At the PBEsol level, wurtzite InN (P63mc) (at 3 GPa) shows a B0 of 149 GPa. Measurements on InN (P63mc) at ambient pressure find a bulk modulus of 126 GPa (powder).

At the PBEsol level, rhombohedral Al2PSb (R3m, No. 160) shows a B0 of 66 GPa.

According to PBEsol, rocksalt SrS (Fm-3m, No. 225) (biaxially strained by +0.75% in the (001) plane) has a B0 of 50 GPa. When unstrained SrS (Fm-3m) is measured, the bulk modulus is 58 GPa.

At the PET-OMAD-S (machine-learned potential) level, trigonal GaScN2 (P3m1, No. 156) (in the unit cell of ScInN2) shows a B0 of 80 GPa.

According to PBEsol, trigonal AuCu2Y3 (P-3m1, No. 164) has a B0 of 84 GPa.

According to PET-OMAD-S (machine-learned potential), K2NaInF6 (Fm-3m) has a B0 of 41 GPa.

According to PBEsol, LiGaO2 (I41/amd) has a B0 of 137 GPa.

According to PBEsol, trigonal Ru2Nb4CN (P-3m1, No. 164) has a B0 of 262 GPa.

According to PBE, rhombohedral Ti2ZrB6 (R-3m, No. 166) has a B0 of 245 GPa.

According to PBE, rocksalt LaS (Fm-3m, No. 225) has a B0 of 82 GPa. Experimentally, LaS (Fm-3m) has a bulk modulus of 83 GPa (fcc).

At the PET-OMAD-S (machine-learned potential) level, L12 Au3Pd (Pm-3m, No. 221) shows a B0 of 172 GPa.

At the PBEsol level, tetragonal TiPbO3 (P4mm, No. 99) (biaxially strained by +0.75% in the (001) plane) shows a B0 of 93 GPa. When unstrained TiPbO3 (tetragonal perovskite, P4mm) is measured, the bulk modulus is 88 GPa (single crystal, Brillouin light scattering).